{"formula": "Ag2Se3", "sg": "#43", "xc": "DFT-PBEsol", "softest optical mode frequency at q = 0 (negative if unstable) [cm⁻¹]": 16.25}
{"formula": "ZrSnPtS6", "sg": "#156", "case": "+1% (0001) biaxial strain, out-of-plane dimension fixed", "xc": "revTPSS", "me* [m₀]": 0.60}
{"formula": "Ni2Se3", "sg": "R-3", "case": "-0.5% biaxial strain in the (0001) plane", "xc": "LAK", "density of states N(E) averaged over approximately EF ± 0.2 eV [states/eV per atom]": 0.577}
{"formula": "NiPtSi4", "sg": "#18", "xc": "DFT (r2SCAN)", "E_f [eV atom⁻¹]": -0.28}
{"formula": "In5AlP5As", "sg": "#156", "xc": "DFT (r2SCAN)", "E_f [eV atom⁻¹]": -0.41}
{"formula": "Zr3PbC", "sg": "#63", "case": "-1.6% equibiaxial strain in (010)", "xc": "DFT (r2SCAN)", "unit cell dimension a [angstrom]": 3.400, "length of lattice vector b [angstrom]": 12.66, "c-axis lattice parameter [angstrom]": 9.033, "theoretical density [g/cm^3]": 8.420, "avg. NN distance rNN [angstrom]": 2.448, "minimum first-shell distance around C [angstrom]": 2.286}
{"formula": "A15 V3Co", "case": "-3% axial strain in the [001] direction", "xc": "r2SCAN+rVV10", "density of states N(E) averaged over approximately EF ± 0.2 eV [states/eV per atom]": 0.653, "E(ε) − E(0) [meV per atom]": 14.63, "σ (uniaxial, tension positive) [GPa]": -12.76}
{"formula": "Ta3Zr2Fe2", "sg": "#12", "xc": "vdW-DF2", "computed E_gap [eV]": 0.00}
{"formula": "NaLaZr2O6", "sg": "#146", "case": "-1.5% axial strain in the [1-100] direction", "xc": "DFT-PBEsol", "me* [m₀]": 1.41}
{"formula": "InGaAl8As4Bi6", "sg": "#6", "case": "at the lattice parameters of InGaAl8As4Sb6", "xc": "hybrid DFT (HSE06)", "computed E_gap [eV]": 0.00}
{"formula": "Cd4ZnS5", "sg": "I-4m2", "xc": "Stillinger-Weber (force field)", "remark": "without LO-TO splitting", "maximum zone-center phonon frequency (no LO-TO splitting) [cm⁻¹]": 437}
{"formula": "triclinic CuWO4", "sg": "P-1", "case": "at 6 GPa", "xc": "DFT-PBEsol", "cell volume per atom [Å^3/atom]": 10.3, "expt.": "CuWO4 (P-1) at ambient pressure: volume 11.02 Å³/atom (diffraction)"}